First-principles data

Calculations on InNiSn [No. 129] with DFT-r2SCAN yield a density of states within about 0.2 eV of the Fermi energy of 0.345 states/eV per atom, a direction-averaged Drude plasma frequency of 5.441 eV, an unscreened plasma energy in the basal plane of 5.921 eV, a Drude plasma frequency for light polarized along c of 4.323 eV, a ρ × λ (directional average) of 14.06 10⁻¹⁶ Ω m² and a basal-plane resistivity scaling figure of merit (ρ_0λ) of 12.14 10⁻¹⁶ Ω m². With DFT-r2SCAN, we obtain for TiSnPtTe6 [P3m1] (remark: doubtful: it includes the strain energy of another functional's geometry) a ΔE_f of -0.44 eV atom⁻¹. With LAK, we obtain for Pb2Si2CGe3 [Cm] (remark: doubtful: it includes the strain energy of another functional's geometry) a ΔE_f of 0.46 eV atom⁻¹. With PET-OMat-S (machine-learned potential), we obtain for Cu4Pt [No. 87] a min. optical phonon freq. at Γ (imag. as negative) of 127.3 1/cm. Calculations on CuNbO6V [No. 1] with PBEsol+U yield a magnetic moment of 0.11 μ_B/atom. Calculations on In2Ga2S5Se [C2] (-4.5% uniaxial strain along [100], other dimensions held) with DFT-PBEsol yield a computed bandgap of 0.33 eV. Calculations on indium niobate (InNbO4) [No. 30] with DFT-r2SCAN yield a static dielectric constant ε_0 of 19.2. With r2SCAN+SOC, we obtain for HfPd [No. 11] (remark: doubtful: it includes the strain energy of another functional's geometry) a ΔE_f of -0.69 eV atom⁻¹. Experiment gives HfPd (Cmcm) a formation enthalpy of -134.8 kJ/mol, or -0.6986 eV/atom (high-temperature mixing calorimetry at 1400 K). With DFT-HSE06, we obtain for La2MgO6Sn [No. 148] (+2.4% strain applied along the [0001] axis) a min. optical phonon freq. at Γ (imag. as negative) of -57.18 1/cm. Calculations on Al3Ba2GaTe8 [No. 111] with PET-OMAD-S (machine-learned potential) yield a bulk modulus of 24 GPa. With r2SCAN0+SOC, we obtain for K2Se2Zn [No. 72] a computed bandgap of 4.08 eV. When it is measured, the band gap is 3.4 eV (powder, diffuse reflectance). Calculations on CaP2Zn2 [No. 164] with PBEsol+SOC yield a computed smallest direct gap of 0.997 eV. Calculations on Al5TaTiZr [No. 123] with PET-OMat-S (machine-learned potential) yield an elastic modulus C44 of 81.98 GPa, a ν_H of 0.267, a longitudinal sound velocity v_l (polycrystalline) of 5.956 km/s, a S-wave velocity of the polycrystalline material of 3.359 km/s and a Debye temperature from elastic constants of 432.6 K. With PET-OMat-S (machine-learned potential), we obtain for CsLi2P [No. 166] a min. optical phonon freq. at Γ (imag. as negative) of -25.88 1/cm. With HSE06+D3(BJ), we obtain for Mg3AlGaSe6 [R3m] (-1.5% uniaxial strain along [1-100]) a computed smallest direct gap of 0.542 eV. With optPBE-vdW, we obtain for GdLaO2 [No. 12] a density of states within about 0.4 eV of the Fermi energy of 0.701 states/eV per atom, a spin polarisation near the Fermi level of -44.02 % and a largest local magnetic moment (spin contribution) of 6.655 μB. With DFT-r2SCAN, we obtain for Ga2InN3 [No. 156] a computed bandgap of 0.79 eV. With PET-MAD-S 1.6 (machine-learned potential), we obtain for CaHInSn [No. 156] an elastic modulus C44 of 21.38 GPa, a ν_H of 0.300, a longitudinal sound velocity v_l (polycrystalline) of 3.560 km/s, a S-wave velocity of the polycrystalline material of 1.903 km/s and a Debye temperature from elastic constants of 222.7 K. With DFT-r2SCAN, we obtain for AgGaPt2 [No. 123] an elastic modulus C13 of 148.2 GPa, an elastic modulus C33 of 222.5 GPa, an elastic modulus C44 of 60.65 GPa, a ν_H of 0.360, a longitudinal sound velocity v_l (polycrystalline) of 4.045 km/s and a S-wave velocity of the polycrystalline material of 1.893 km/s. With r2SCAN+rVV10, we obtain for TiWCrC3 [P3m1] a ΔE_f of -0.34 eV atom⁻¹. With PBEsol+DMFT, we obtain for Co6N [No. 162] a max. long-lived d moment (PM state) of 0.794 μB, a largest instantaneous d-shell magnetic moment of 1.640 μB and a mass enhancement m*/m of 2.375. With DFT-HSE06, we obtain for Cs4Li2Na2Se3Te [No. 42] (under an applied pressure of 3 GPa) a min. optical phonon freq. at Γ (imag. as negative) of 50.18 1/cm. With DFT-r2SCAN, we obtain for CsTaOBr2Cl2 [C2] (remark: doubtful) a harmonic average of the effective mass of holes over crystal directions of 1.458 m_e. Calculations on P4SbSc5 [No. 71] with MACE-MPA-0 (machine-learned potential) (remark: without LO-TO splitting) yield a highest phonon wavenumber at q = 0 (without LO–TO splitting) of 325 1/cm.